DFT results

compound	space group	case	expt.	method	remark	result
orthorhombic BaAg₂SnS₄ (barium silver tin sulfide)	I222	-	a = 6.885, b = 7.122, c = 8.136 Å (single crystal, single-crystal X-ray diffraction, on the paper's own axes)	AM05	-	cell parameter a 6.755 angstrom; b lattice parameter 7.193 angstrom; c lattice constant 8.185 angstrom
rutile chromium(IV) oxide	P4₂/mnm	-	-	vdW-DF-cx	-	longitudinal wave velocity v_l 9.01 km/s; transverse speed of sound 4.80 km/s; θ_D 741 K
tetragonal CsAuI3 perovskite	I4/mmm	-	a = 8.285, c = 12.085 Å (tetragonal distorted perovskite, single crystal, 298 K, single-crystal X-ray diffraction)	r²SCAN	-	cell parameter a 8.346 angstrom; c lattice constant 12.257 angstrom
cubic Co₂MnGe (cobalt manganese germanide)	Fm3̄m	-	formation enthalpy = -126.4 kJ/mol (powder, 298 K, high-temperature direct synthesis calorimetry)	revPBE	-	formation energy per atom -0.23 eV per atom
manganese aluminum oxide spinel	Fd3̄m	-	-	BEEF-vdW	in its own antiferromagnetic order	net spin moment 0.00 μB per atom
hexagonal beryllium (Be)	P6₃/mmc	-	shear modulus = 147 GPa, Young's modulus = 300 GPa (bulk), Poisson's ratio = 0.05 (293 K), C11 = 292.3 GPa (hcp, single crystal, 298 K), C12 = 26.7 GPa (hcp, single crystal), C13 = 14 GPa (hcp, single crystal)	r²SCAN	-	isotropic shear modulus 168 GPa; E_iso 348 GPa; orientation-averaged Poisson's ratio 0.0370; C11 330 GPa; C12 27.5 GPa; C13 2.9 GPa
LaNiO2	P4/mmm	-	-	r²SCAN+U	-	atomic volume 13.2 A^3/atom
tetragonal lanthanum oxide bromide (LaOBr)	P4/nmm	structure relaxed at the r²SCAN level	band gap = 5.35 eV (powder, diffuse reflectance)	HSE06	-	calculated bandgap 5.30 eV
monoclinic nickel thiophosphate (NiPS₃)	C2/m	-	-	revPBE+D3	D3 may have made this false	atomic volume 16.9 A^3/atom
hexagonal lithium iodate (LiIO₃)	P6₃	structure relaxed at the r²SCAN level	refractive index = 1.883 (hexagonal, at 633 nm), size of the birefringence = 0.1406 (α, single crystal, at 1060 nm)	r²SCAN with spin-orbit coupling, by independent particles and with the shift to HSE06's gap, at long wavelengths	-	refractive index 1.92; optical anisotropy Δn 0.212
orthorhombic SmBiW₂O₉ (samarium bismuth tungsten oxide)	Pnma	-	-	r²SCAN+rVV10, corrected for spin-orbit coupling	-	formation energy per atom -2.49 eV per atom
orthorhombic copper(I) tetrathiophosphate (Cu₃PS₄)	Pmn2₁	structure relaxed at the r²SCAN level	-	PBE0	-	calculated bandgap 2.95 eV
cubic Sc-Co compound ScCo₂	Fd3̄m	-	volume = 13.63 Å³/atom (diffraction)	MS2	-	atomic volume 13.4 A^3/atom
tetragonal barium gadolinium niobate (Ba₂GdNbO₆)	I4/m	-	-	revPBE	-	net spin moment 0.70 μB per atom
cubic barium boride (BaB₆)	Pm3̄m	-	-	PBE	-	B_0 145 GPa
chalcopyrite CuGaS2	I-42d	-	a = 5.35, c = 10.46 Å (chalcopyrite, 298 K)	PBE	-	cell parameter a 5.370 angstrom; c lattice constant 10.638 angstrom